Computed values

Within LDA, orthorhombic barium diiodide (Pnma) is found to have a theoretical bandgap of 2.95 eV.
Within PBEsol, tetragonal MgSb2 (I4/mcm) is found to have a minimum optical phonon frequency ω_min at the Γ point (imaginary modes negative) of -41.36 cm⁻¹.
Within PBEsol, AuAlGa (R-3m) (2 + 2 superlattice) is found to have a DOS near E_F (about ±0.4 eV) of 0.290 states/eV per atom, a Voigt–Reuss–Hill shear modulus of 29.87 GPa, a polycrystalline Young's modulus (Hill) of 81.82 GPa, a ħω_p (directional average) of 7.781 eV, an intraband plasma energy for polarisation parallel to the basal plane of 7.800 eV and an intraband plasma energy for polarisation parallel to the c axis of 7.744 eV.
Within PET-MAD-S 1.6 (machine-learned potential), zinc blende cadmium monosulfide ((111) biaxial strain, ε = -0.75%) is found to have a cell volume per atom of 25.2 Å³/atom. Experiment gives unstrained CdS (F-43m) a volume of 24.81 Å³/atom (diffraction).